crystal  space group  system  functional  remark  result  lab value
Al2BAs3  P3m1, no. 156  uniaxially strained by +0.5% along [0001]  HSEsol  -  computed lowest direct band-gap energy E_dir 1.181 eV  -
In3Al2N5  I-4m2, no. 119  -  GGA-PBEsol  -  lowest Γ-point phonon frequency excluding acoustic modes (imaginary reported as negative) 85.60 cm⁻¹  -
ZrTiN2  P-3m1, no. 164  -  r²SCAN  -  mean atomic volume 10.8 Å^3/atom  -
Ca4NBiTe  Cmcm, no. 63  -  GGA-PBEsol  -  lowest Γ-point phonon frequency excluding acoustic modes (imaginary reported as negative) 62.92 cm⁻¹; orientation-averaged phonon thermal conductivity at 300 K 3.071 W/mK; average lattice thermal conductivity of the isotopically pure crystal at 300 K 3.091 W/mK  -
BaAu2Sn2  I4/mmm  -  PET-OMAD-S (machine-learned potential)  -  mean atomic volume 25.7 Å^3/atom  BaAu2Sn2 (P4/nmm): volume = 25.76 Å³/atom (273 K, diffraction)
half-Heusler lithium zinc arsenide  -  uniaxially strained by -1% along [110]  SCAN+rVV10  -  mean atomic volume 16.8 Å^3/atom  -
B2PSb  I-42d, no. 122  at the lattice parameters of B2PAs  GLLB-SC  -  computed energy band gap 1.34 eV  -
Zr4AuInN2  P-6m2, no. 187  -  GGA-PBEsol  -  mean atomic volume 16.6 Å^3/atom  -
K2AlGaTe4  I-42m  -  BEEF-vdW  -  lowest Γ-point phonon frequency excluding acoustic modes (imaginary reported as negative) 57.21 cm⁻¹  -
In2Al2PSb3  P3m1, no. 156  -  GGA-PBEsol  without LO-TO splitting  highest Γ-point phonon frequency 403 cm⁻¹  -
AlRuGa  Cmcm, no. 63  -  r2SCAN+SOC  -  mean atomic volume 13.8 Å^3/atom  -
Cd2P2O7 (cadmium pyrophosphate)  C2/m, no. 12  -  G0W0+BSE  -  589 nm refractive index with excitonic contributions included 1.718  -
MgBeZnTe3  P3m1, no. 156  -  LDA  -  electron effective mass m* 0.13 m_0  -
TaNb5S6  P-31m, no. 162  (0001) in-plane biaxial strain of +3%  r²SCAN  -  density of states within about 0.4 eV of the Fermi energy 0.617 states/eV per atom; mean biaxial stress (tension positive) 8.082 GPa  -
Cu2MgSnSSe3  Cm, no. 8  -  GGA-PBEsol  without LO-TO splitting  highest Γ-point phonon frequency 331 cm⁻¹  -
In2Se5S  P1  +2% uniaxial strain along [001]  r2SCAN+D3(BJ)  -  maximum distance from In to its first-shell neighbors 2.661 angstrom; mean transverse strain ε_trans -0.485 %  -
chalcopyrite CdGeP2  I-42d  -1% biaxial strain in the (001) plane  r²SCAN  -  strain energy Es 1.428 meV atom⁻¹; mean biaxial stress (tension positive) -1.032 GPa  -
ScZrBi  P4/nmm  -  r²SCAN  -  K0 81 GPa  -
AuZn2AlTe4  I-42m  -  PET-OMat-S (machine-learned potential)  -  K0 44 GPa  -
InAlGe2  P4/mmm, no. 123  at the lattice parameters of InAlSn2  r²SCAN  -  mean nearest-neighbor separation 2.952 angstrom; mean distance d_avg of the 13 nearest atoms from the Ge site 3.273 angstrom  -
Ni2VPO7  Cm  -  PBEsol+U  -  largest local spin magnetic moment μ_spin 1.787 μ_B  -
Na2BeGeS4  I-4, no. 82  -  HSE06  -  computed energy band gap 4.03 eV  -
BaZnGa  P-6m2, no. 187  -  vdW-DF3-opt1  -  density of states within about 0.2 eV of the Fermi energy 0.933 states/eV per atom; average band velocity magnitude at EF 3.547 10⁵ m/s  -
ScInAl2N4  C2/m, no. 12  -  MACE-MPA-0 (machine-learned potential)  without LO-TO splitting  highest Γ-point phonon frequency 624 cm⁻¹  -